First-principles data

DFT-r2SCAN predicts that monoclinic ZrTa3C4 (C2/m, monoclinic) has a V/N of 11.5 Å3/atom.
DFT-r2SCAN predicts that Ca5Si3 (I4/mcm) has a V/N of 26.9 Å3/atom. Experiment gives it a volume of 27.13 Å³/atom (diffraction).
r2SCAN+rVV10 predicts that NaCl-type BaO has a V/N of 21.0 Å3/atom.
DFT-r2SCAN predicts that orthorhombic CaCuOCl (Cmcm, orthorhombic) has a V/N of 19.8 Å3/atom.
DFT-r2SCAN gives tetragonal TaVO2(PO4)2 (P4/n, tetragonal) a V/N of 11.5 Å3/atom.
r2SCAN+rVV10 predicts that rhombohedral MgAl2Se4 (R-3m, rhombohedral) has a V/N of 21.2 Å3/atom.
DFT-PBE predicts that orthorhombic ThGa (Cmcm, orthorhombic) has a V/N of 25.8 Å3/atom. Experiment gives ThGa (Pnma) a volume of 25.58 Å³/atom (diffraction).
DFT-r2SCAN predicts that rhombohedral K2ZrTeO6 (R3, rhombohedral) has a V/N of 15.7 Å3/atom.